First-principles data

Within hybrid DFT (HSE06), monoclinic CaSb2S3O (Cm) is found to have a theoretical smallest direct gap of 2.206 eV.
Within DFT (LDA), monoclinic Nb10SnPb (C2/m) is found to have a density of states within about 0.4 eV of the Fermi level of 0.809 states/eV per atom.
Within rVV10, orthorhombic Cs2Ag2TiS4 (C222) is found to have an energy of formation of -1.13 eV per atom.
hexagonal ZnTe (zinc telluride) (P6422) was studied in DFT (r2SCAN) (remark: without LO-TO splitting), where its top optical phonon equals 190 cm⁻¹. Experimentally, ZnTe (zinc blende, F-43m) has a highest zone-centre phonon of 177 cm⁻¹ (single crystal, 300 K, off-resonance Raman).
Within SevenNet-0 (machine-learned potential), rhombohedral AgFe2IO6 (R3) is found to have a volume of 12.6 Å³ per atom.
Within DFT (LDA), monoclinic SnTaNbO6 (Cm) ((001) plane strained biaxially by +0.5%) is found to have an energy relative to the unstrained cell of 0.492 meV/atom and a mean in-plane stress, positive in tension of 1.123 GPa.
cubic Mg4HfSnO8 (F-43m) was studied in DD-r²SCANH, where its theoretical band gap equals 5.91 eV.
Within WC, cubic Na3AgF3Br (Pm-3m) (remark: doubtful) is found to have a hole mass (harmonic mean over directions) of 1.468 m_e.
hexagonal TaAu3 (P-6m2) was studied in BEEF-vdW, where its density of states within about 0.2 eV of the Fermi level equals 0.475 states/eV per atom, its mean Fermi velocity equals 5.704 10⁵ m/s and its energy relative to the P4/mmm structure equals 34.46 meV/atom.
Within hybrid DFT (HSE06), orthorhombic Mg2Zn2S3Te (Amm2) is found to have a transverse speed of sound in a polycrystal of 2.572 km/s and an elastic Debye temperature of 299.0 K.
Within DFT (LDA), rhombohedral CsK2Cu3As2 (R-3m) is found to have an energy of formation of -0.31 eV per atom.
AlSiTe3 (C2/m) was studied in rVV10, where its volume equals 30.1 Å³ per atom.
Within PET-MAD-S 1.6 (machine-learned potential), MgLiAgTiSe4 (I-4) is found to have an energy of formation of -1.10 eV per atom.
Within rSCAN, tetragonal TaO (tantalum monoxide) (P4/nmm) (uniaxially strained by -1.2% along [001]) is found to have a theoretical band gap of 0.00 eV.
trigonal BaCdBiH (P3m1) was studied in DFT (LDA), where its energy of formation equals -0.62 eV per atom.
Within MS1, rhombohedral ordered AlP0.5Sb0.5 (R3m) ((10-10) plane strained biaxially by -3%) is found to have a theoretical band gap of 0.58 eV.
rhombohedral ZnGeS2 (R3m) (in the ZnGeSe2 lattice) was studied in r²SCAN+rVV10, where its mean distance to the nearest neighbour equals 2.455 Å and its mean distance from the S site to its first shell of neighbours equals 2.474 Å.
Within vdW-DF2, cubic MgHfRhGa (F-43m) is found to have a density of states within about 0.2 eV of the Fermi level of 0.568 states/eV per atom and a mean Fermi velocity of 5.006 10⁵ m/s.
Within DFT (LDA), half-Heusler ScPdBi (F-43m) is found to have a volume of 21.4 Å³ per atom.
Within hybrid DFT (HSE06), trigonal RbAgSnCl6 (P312) (in the CsAgSnCl6 lattice) is found to have a theoretical band gap of 3.44 eV.
GaSb (gallium antimonide) ((001) plane strained biaxially by -1%) was studied in PET-OMat-S (machine-learned potential), where its volume equals 29.6 Å³ per atom.
Within hybrid DFT (HSE06), Au2B (P63/mmc) is found to have a volume of 14.3 Å³ per atom.
monoclinic Se2O (C2) was studied in MACE-MPA-0+D3(BJ) (machine-learned potential), where its lowest optical phonon at the zone centre (negative if imaginary) equals 66.29 cm⁻¹.
Within MACE-MPA-0 (machine-learned potential), trigonal Ga3NPSb (P3m1) (4 GPa) is found to have a lowest optical phonon at the zone centre (negative if imaginary) of 31.48 cm⁻¹.
Within PET-OMat-S (machine-learned potential), tetragonal Li3GaI4 (I4/mmm) is found to have an energy of formation of -1.06 eV per atom.
rhombohedral AlSiS (R-3m) ((0001) plane strained biaxially by -0.75%) was studied in rev-vdW-DF2, where its energy relative to the unstrained cell equals 1.130 meV/atom and its mean in-plane stress, positive in tension equals -1.126 GPa.
Ga2NP (Pmm2) was studied in MACE-MPA-0 (machine-learned potential), where its volume equals 16.0 Å³ per atom.
Within MACE-MPA-0 (machine-learned potential), monoclinic CaMgYWO6 (Cm) (remark: without LO-TO splitting) is found to have a top optical phonon of 720 cm⁻¹.
hexagonal YHfPt4Ga2 (P-6m2) was studied in PET-OMat-S (machine-learned potential), where its elastic constant C44 equals 44.46 GPa, its Poisson's ratio (Hill average) equals 0.346, its longitudinal speed of sound in a polycrystal equals 3.980 km/s, its transverse speed of sound in a polycrystal equals 1.930 km/s and its elastic Debye temperature equals 245.4 K.
Within DFT (PBEsol), monoclinic InPS (P21/m) (remark: without LO-TO splitting) is found to have a top optical phonon of 371 cm⁻¹.
SrGe2Br6 (C2/m) was studied in r²SCAN+rVV10, where its energy of formation equals -1.35 eV per atom.
Within BEEF-vdW, monoclinic HfSe2I2 (C2/m) is found to have a volume of 35.5 Å³ per atom.